| Formula | Space group | expt. | Theory | Remark | Result |
|---|---|---|---|---|---|
| orthorhombic AlB3N4 | Imm2, No. 44 | - | r²SCAN+D3(BJ) | doubtful | hole effective mass (harmonic mean over directions) 1.133 mₑ |
| tetragonal platinum dialuminide | I4/mcm, No. 140 | PtAl2 (Fm-3m): formation enthalpy = -252 kJ/mol (quoted from the de Boer and Pretorius compilations) | DFT (LDA) | - | formation energy per atom -0.7 eV/atom |